Calculated properties

When HgS (P3221) is measured, the volume is 23.55 Å³/atom (diffraction). According to PET-OMAD-S+D3(BJ) (machine-learned potential), cinnabar (HgS) (P3221, No. 154) has a cell volume per atom of 21.5 Å^3/atom.
According to r2SCAN+D3(BJ), Cd3HgSe4 (Pm-3m) has a cell volume per atom of 22.8 Å^3/atom.
According to MS-B86bl, HgMo3 (Pm-3n, No. 223) has a cell volume per atom of 16.3 Å^3/atom.
At the vdW-DF3-opt1 level, MgHg4STe4 (I-4m2) shows a cell volume per atom of 32.9 Å^3/atom.
According to r²SCAN, Cd3Hg2Se5 (R3m, No. 160) has a cell volume per atom of 29.2 Å^3/atom.
At the r²SCAN level, TaTiZr4N6 (Amm2, No. 38) (-1% biaxial strain in the (100) plane) shows a cell volume per atom of 11.2 Å^3/atom.
At the r²SCAN level, Al8Ni4AgCo (P2/m, No. 10) shows a cell volume per atom of 13.5 Å^3/atom.
According to TM, CaScPd2As2 (P-3m1) has a cell volume per atom of 18.7 Å^3/atom.
According to HSE06, Hg3SnS4 (P-43m, No. 215) has a cell volume per atom of 27.8 Å^3/atom.
At the HSE06+D3 level, PtSeS (Pm, No. 6) (Pm order with 50% unlike pairs) shows a cell volume per atom of 20.4 Å^3/atom.
At the HSE06 level, USSe (Pnma, No. 62) shows a cell volume per atom of 22.1 Å^3/atom.
In the lab, unstrained NbAs (I41md) shows a volume of 17.39 Å³/atom (diffraction). At the BEEF-vdW level, NbAs (I41md, No. 109) (-0.75% uniaxial strain along [110]) shows a cell volume per atom of 17.7 Å^3/atom.
According to PET-OMAD-S+D3(BJ) (machine-learned potential), AsPTe3 (C2/m, No. 12) has a cell volume per atom of 24.3 Å^3/atom.
According to PET-OMat-S+D3(BJ) (machine-learned potential), ZnLaGeI (R-3m, No. 166) has a cell volume per atom of 28.5 Å^3/atom.
According to PET-OMat-S (machine-learned potential), Al8RhTa2Ti (Pmm2, No. 25) has a cell volume per atom of 15.7 Å^3/atom.
According to HSEsol, Sn2Hf6As (P-62m, No. 189) has a cell volume per atom of 20.5 Å^3/atom.
Measurements on Se (P21/c) find a volume of 29.81 Å³/atom (299 K, diffraction). According to PBEsol+D3, Se (C2/m, No. 12) has a cell volume per atom of 25.8 Å^3/atom.
According to SevenNet-0 (machine-learned potential), Co5Cr2Mn (Cmmm, No. 65) has a cell volume per atom of 10.8 Å^3/atom.
According to PBE0, AlLiMg2Se4 (I-42m, No. 121) has a cell volume per atom of 24.7 Å^3/atom.
At the rVV10 level, CH6F6N3As (R-3m, No. 166) (at 1.5 GPa) shows a cell volume per atom of 9.0 Å^3/atom.
At the SevenNet-l3i5 (machine-learned potential) level, Pt3Rh3IrFe2 (Cm, No. 8) (+1.5% biaxial strain in the (010) plane) (remark: not the ground state) shows a cell volume per atom of 14.4 Å^3/atom.
At the PBEsol level, WHgF6 (R-3m, No. 166) shows a cell volume per atom of 21.7 Å^3/atom.
According to HSE06, Al4Ni2PtW (R3m, No. 160) (+0.75% uniaxial strain along [11-20]) has a cell volume per atom of 13.3 Å^3/atom.
According to PBEsol+D3(BJ), CdHg2Te3 (P-3m1, No. 164) has a cell volume per atom of 26.0 Å^3/atom.